DFT results

We ran r2SCAN+D4 on EuGa2Se4 in Fddd and found that its cell parameter a is 12.768 Å, its b is 21.257 Å and its unit cell dimension c is 21.477 Å. Experiment gives it a = 12.736, b = 21.336, c = 21.579 Å (diffraction, on the paper's own axes).